In2B3NSb4 (R3m) / r2SCAN / E_form: 0.49 eV/atom
C₁₀H₉BrClNO₂ (P2₁), under 4 GPa pressure / r²SCAN+D3(BJ) / atomic volume: 9.0 Å^3/atom [measured: C10H9BrClNO2 (P21) at ambient pressure: volume 10.69 Å³/atom (110 K, diffraction)]
Pd₈Ta (I4/mmm) / HSE06 / E_form: -0.44 eV/atom
Cu₂GeS₃ (Cm) / MACE-MPA-0 (machine-learned potential) / atomic volume: 18.8 Å^3/atom
Ag₂Fe₃Ge (R3̄m) / r2SCAN (remark: not the ground state; doubtful: it includes the strain energy of another functional's geometry) / E_form: 0.24 eV/atom
C7H5F2NO (P21), at 6 GPa / HSE06+D3(BJ) / calculated minimum direct band gap: 4.559 eV
rhombohedral KNbO₃, shear strain of +2.25% between the [112̄0] and [11̄00] directions / optPBE-vdW (remark: doubtful) / orientationally averaged effective hole mass (harmonic average): 1.644 m_e
Pt₂S₈VZr (P3m1) / optPBE-vdW / electronic density of states near the Fermi level (within about 0.4 eV): 0.310 states/eV per atom / spin polarization P close to the Fermi level: 62.04 % / largest atomic spin magnetic moment: 1.201 μB
Ag₁₀HfTi (I4/mmm), +1% uniaxial deformation along [001] / r2SCAN / a: 4.122 Å / unit-cell parameter c: 24.82 Å / D_calc: 10.28 g/cm^3 / average nearest-neighbour interatomic distance: 2.903 Å / shortest Ag nearest-neighbour distance: 2.893 Å / longest Ag–X distance (X = first-shell neighbor): 2.953 Å
Co₄Ti₅W (P4/mmm) / r2SCAN (remark: doubtful: the cells may be in different spin or electronic states, so their differences needn't come from the stated change) / D_calc: 8.086 g/cm^3 / average nearest-neighbour interatomic distance: 2.582 Å / unit-cell parameter c: 14.73 Å / average distance from the W site to its 14 nearest neighbors: 2.845 Å
C₅H₅FIN (P2₁/m), under 1.5 GPa pressure / rVV10 (remark: doubtful) / orientationally averaged effective hole mass (harmonic average): 1.621 m_e
Mg₈RhU₂ (P4/mmm) / HSE06 / calculated band gap Eg: 0.00 eV
Sc5Ni4Ga (P4/mmm) / vdW-DF2 / E_form: -0.58 eV/atom
SrLaZn2Si2 (P-3m1), +0.75% biaxial strain in the (0001) plane / LAK / electronic density of states near the Fermi level (within about 0.2 eV): 0.360 states/eV per atom
As₂Mo (Cmc2₁), ε_biax = -1% in the (001) plane / r2SCAN / atomic volume: 16.9 Å^3/atom [measured: unstrained As2Mo (C2): volume 16.77 Å³/atom (diffraction)]
C₅H₁₃Cl₃N₂Zn (P2₁) / r²SCAN+D3(BJ) (remark: doubtful: the cell isn't fully relaxed) / calculated minimum direct band gap: 5.796 eV